Simulation summary

Experimentally, ZrSi (Pnma) has a volume of 17.41 Å³/atom (diffraction). Within PET-OMat (a learned potential that was trained on PBE), at its own relaxed structure and not DFT's, α-zirconium monosilicide is found to have a volume of 17.7 Å^3/atom.
trigonal RbAg2SbS4 [P3221, #154] (on the r2SCAN+rVV10 structure) was studied in r2SCAN0, where its calculated Eg equals 2.63 eV.